First-principles data

Q: What does DFT (PBEsol) give for silver substituting for titanium in trititanium aluminide in P6_3/mmc (on 1 of 18 sublattice sites)?
A: The theoretical HOMO-LUMO gap is 0.000 eV.

Task: estimate the DFT (PBEsol) result for a (11-20)-oriented surface of Rh3Cu in R-3m (5.3-Å-thick slab).
Answer: electronic DOS in a window of about ±0.2 eV centered on the Fermi energy 1.890 states/eV per atom

Q: What does r2SCAN meta-GGA give for Sr3CaFePtO8 in Amm2?
A: The theoretical band gap is 0.00 eV.

Task: estimate the r2SCAN meta-GGA result for a neutral O vacancy (site 1 of 4) in ZrVO4 in C2/m (36-atom cell).
Answer: M_tot per cell 8 Bohr magnetons and maximum spin magnetic moment on a single atom 1.432 Bohr magnetons

Q: What does mBEEF give for a neutral vacant thallium site in RbTlS5 in Cm (28-atom supercell, referenced to the pure elements) (remark: doubtful: it includes the strain energy of another functional's geometry)?
A: The defect formation energy is 1.45 eV.

Q: What does PBEsol+DMFT give for a sheet of CrPS3Te?
A: The highest long-lived on-site d-electron moment in the paramagnetic (PM) phase is 3.111 Bohr magnetons and the instantaneous d-shell moment (maximum over sites) is 3.336 Bohr magnetons.

Q: What does r2SCAN meta-GGA give for Ir4Al in I4/m?
A: The cell length a is 6.042 Å, the lattice parameter c is 3.861 Å, the crystal density is 18.75 g cm⁻³, the mean nearest-neighbour (NN) spacing is 2.670 Å and the closest atom–atom distance is 2.668 Å.

Task: estimate the SG4 result for a neutral vacant ruthenium site in NbMo2RuN4 in P3m1 (32-atom supercell, referenced to the pure elements).
Answer: defect formation energy -2.07 eV

Task: estimate the DFT (PBEsol) result for the (100) surface of Sr2Sc2Bi2S in I4/mmm (7.3 Å film).
Answer: work function Φ 3.08 eV

Q: What does r2SCAN meta-GGA give for aluminum substituting for scandium in Y3ScO6 in Cmc2_1 (on 1 of 4 sublattice sites) (remark: doubtful: two programs disagree under PBEsol)?
A: The ΔE_sub is 1.26 eV.

Task: estimate the r2SCAN meta-GGA result for neutral antisite indium on the gallium sublattice in In3GaTeS3 in Pm (supercell of 32 atoms).
Answer: mean outward relaxation of the nearest neighbours around the defect 0.159 Å and largest host-atom relaxation distance 0.201 Å

Task: estimate the r2SCAN meta-GGA result for Li6TaNbO8 in P-1 (remark: doubtful: it includes the strain energy of another functional's geometry).
Answer: formation energy referenced to the C2/m phases of Li3TaO4 and Li3NbO4 -0.383 meV atom⁻¹

Task: estimate the DFT (PBEsol) result for Fe2Co2Pd in I4/mmm.
Answer: theoretical band gap 0.00 eV

Q: What does HSEsol give for a sheet of C3N2H4I in C2/m (1L nanosheet)?
A: The electron affinity is 2.52 eV.

Q: What does BEEF-vdW give for a sheet of TaMoReS6 in Cm (1L nanosheet)?
A: The heat of formation is -0.84 eV per atom.

Task: estimate the DFT (PBEsol) result for silicon substituting for germanium (9-fold site) in Y5Ge6 in Cmmm (on 1 of 18 sublattice sites).
Answer: ΔE_sub 0.14 eV

Task: estimate the r2SCAN+SOC result for a (10-10)-oriented surface of Pt5Al in P-62m (4.1-Å-thick slab).
Answer: work function Φ 5.30 eV

Q: What does r2SCAN meta-GGA give for a (001)-oriented surface of LiLuS2 in I4_1/amd (8.1-Å-thick slab)?
A: The surface energy σ is 0.61 J m⁻².

Task: estimate the optPBE-vdW result for the (010) surface of PuOsB4 in Cmmm (14.1 Å film) (remark: not the ground state).
Answer: work function Φ 3.37 eV

Q: What does PET-OMAD-S (machine-learned potential) give for Sc4TiIr5 in P4/mmm?
A: The lowest q = 0 optical phonon frequency ν_opt (minus sign if imaginary) is 51.39 cm⁻¹.

Task: estimate the N12 result for Ge substituting for Cu in chalcopyrite CuGaTe2 in I-42d (1 in 16).
Answer: theoretical widest band gap in the vicinity of the Fermi level 0.393 eV and theoretical HOMO-LUMO gap 0.000 eV
Experiment gives undoped CuGaTe2 (chalcopyrite, I-42d) a band gap of 1.24 eV (direct).

Q: What does SOGGA give for a (110)-oriented surface of Ta5W4Cu in P4/mmm (4.5-Å-thick slab) (remark: doubtful: it includes the strain energy of another functional's geometry)?
A: The surface energy σ is 3.07 J m⁻².

Task: estimate the PBEsol+SOC result for cesium hexabromouranate(IV) in Fm-3m (remark: doubtful: the moment doesn't fit the electron count, so bands are partly filled on this k-mesh).
Answer: maximum spin magnetic moment on a single atom 1.623 Bohr magnetons and maximum absolute site-resolved orbital moment m_orb 3.112 Bohr magnetons

Task: estimate the optB88-vdW result for TaSe2 in R-3m.
Answer: atomic volume 23.2 Å^3/atom
Experimentally, TaSe2 (P63/mmc) has a volume of 21.67 Å³/atom (diffraction).